At the MACE-MPA-0 (machine-learned potential) level, the neutral S vacancy (site 2 of 3) in MoSTe in Cm (27 atoms per supercell, pure elements as reference) (remark: doubtful: it includes the strain energy of another functional's geometry) shows a formation energy E_f of 2.62 eV.
Experimentally, WTe2 (1T') has a band gap of 0.06 eV (monolayer, film, epitaxial, approximate, spin-orbit gap, STS and ARPES). At the PBE0@PBE level, 2H-WTe2 in P63/mmc shows a computed energy gap of 1.80 eV.
According to PET-OMat-S (machine-learned potential), the (110) facet of TiW2 in C2/m (thickness t = 7.8 Å) has a surface energy per unit area of 2.81 J/m^2.
At the SCAN level, a neutral Al-on-Ga antisite (site 3 of 3) in Ga3AlN4 in P3m1 (32-atom cell, from the pure elements) (remark: doubtful: it includes the strain energy of another functional's geometry) shows a formation energy E_f of -2.30 eV.
According to PBE0, the (11-20) facet of ordered PbS0.2Se0.4Te0.4 in R3m (thickness t = 8.8 Å) has an ionization potential of 5.32 eV.
At the DFT-PBE level, a neutral interstitial H atom in MgCd2STe2 in I-4m2 (supercell of 30 atoms) shows a displacement d_max of the most displaced host atom of 0.875 angstrom.
At the DFT-PBE level, the neutral Sb vacancy (next to 1 Se and 5 Te) in a sheet of ordered BiSbSe1.5Te1.5 (supercell of 20 atoms) (remark: doubtful) shows a workfunction of 5.61 eV.
At the DFT-PBE level, CrMo3FeCoB4 in Pm shows an E_f of -0.41 eV atom⁻¹.
According to rVV10, Ge2SbGaTe2Se3 in P3m1 has an E_f of -0.20 eV atom⁻¹.
At the vdW-DF2 level, ordered AgI0.5Br0.5 in P4/mmm shows a volume per atom of 30.5 Å³/atom.
At the TPSS level, Mg6AsP2Br3 in R32 shows a volume per atom of 25.3 Å³/atom.
According to DFT-PBEsol, B substituting for C in Ge7C in P-43m (1 in 4) has a ΔE_sub of -1.58 eV.
According to PBE+rVV10L, the neutral Ge vacancy (next to 2 Ge and 2 Pb) in PbGe3 in P-4m2 (Ge-rich environment, 32 atoms per supercell) (remark: doubtful: it includes the strain energy of another functional's geometry) has a formation energy E_f of 0.73 eV.
In experiments on HfO2 (P21/c), the formation enthalpy is -1144.7 kJ/mol (monoclinic, 298 K). According to DFT (r2SCAN), monoclinic HfO2 in P21/c has an E_f of -3.80 eV atom⁻¹.
According to HSE06@PBE, the (010) facet of Ta2O5 in Pmmn (thickness t = 19.5 Å) has an ionization potential of 6.81 eV.
Experiment gives ScN (Fm-3m) a volume of 11.39 Å³/atom (diffraction). According to PW91, rock-salt ScN in Fm-3m has a volume per atom of 11.5 Å³/atom.
At the PW91 level, the (110) facet of SnS2 in Pa-3 (thickness t = 9.0 Å) (remark: doubtful: it includes the strain energy of another functional's geometry) shows a surface energy per unit area of -0.09 J/m^2.
At the DFT-PBEsol level, the (110) surface of L10 PdPt in P4/mmm (17.5 Å film) shows a surface energy per unit area of 2.12 J/m^2.
At the SevenNet-0 (machine-learned potential) level, ordered Al0.5Ga0.5P0.5As0.5 in Cm shows a volume per atom of 22.2 Å³/atom.
As measured, GaN (P63mc) has a band gap of 3.42 eV (direct). According to vdW-DF-cx, wurtzite GaN in P63mc has a computed energy gap of 1.78 eV.
According to DFT-PBEsol, the (110) facet of diaspore (HAlO2) in Pnma (thickness t = 5.5 Å) (remark: doubtful: the cells may differ in a second way, such as a distortion that only some of them made, so their differences needn't come from the stated change) has an ionization potential of 6.95 eV.
According to MS2, the (0001) surface of hcp Ru in P63/mmc (12.7 Å film) (remark: doubtful: it includes the strain energy of another functional's geometry) has a surface energy per unit area of 3.04 J/m^2.
At the DFT-PBEsol level, the (100) facet of YSc2In3N6 in C2/m (thickness t = 4.9 Å) shows a surface energy per unit area of 2.32 J/m^2.
At the DFT-PBEsol level, the (111) surface of L12 AuPd3 in Pm-3m (11.3 Å film) (remark: doubtful) shows an average DOS within approximately ±0.2 eV of the Fermi level of 1.463 states/eV per atom.
At the PBE+D3(BJ) level, Mo substituting for V in SbVSe4 in P-6m2 (1 in 4) shows a ΔE_sub of 0.36 eV.
When bulk ZnGeN2 (Pna21) is measured, the band gap is 3.2 eV. According to DFT-PBE, the (010) facet of orthorhombic ZnGeN2 in Pna21 (thickness t = 9.7 Å) has a computed energy gap of 1.52 eV.
At the DFT-PBE level, an O-for-N substitution (site 4 of 4) in HfTi2N3 in P2/m (site fraction 1/12) shows an average DOS within approximately ±0.4 eV of the Fermi level of 0.421 states/eV per atom.
According to PET-MAD-S 1.6 (machine-learned potential), the (110) facet of zinc blende AlP in F-43m (thickness t = 3.9 Å) has a surface energy per unit area of 0.79 J/m^2.
At the hybrid DFT (HSE06) level, ScGaAlInO6 in R3 (remark: doubtful: it includes the strain energy of another functional's geometry) shows a mixing energy relative to ScGaAl2O6 and ScGaIn2O6 in the R3 structure of 32.16 meV atom⁻¹.
At the DFT-PBE level, the neutral Co vacancy (6-fold site) in Co3O4 in I41/amd (supercell of 28 atoms) (remark: doubtful: the cells may be in different spin or electronic states, so their differences needn't come from the stated change) shows a mean outward displacement of first-shell atoms from the defect site of 0.130 angstrom and a displacement d_max of the most displaced host atom of 0.175 angstrom.
Experimentally, GaAl2N3 (alloy, P63mc) has a band gap of 4.87 eV (film, optical transmittance and reflectance). According to HSE06@PBE, GaAl2N3 in Cmc21 has a computed maximum bandgap in the neighbourhood of the Fermi energy of 4.692 eV and a computed HOMO-LUMO energy gap ΔE_HL of 4.692 eV.
According to DFT-PBEsol, the (001) facet of ordered Ge0.5Si0.5O2 in P-421m (thickness t = 16.7 Å) has an ionization potential of 6.37 eV.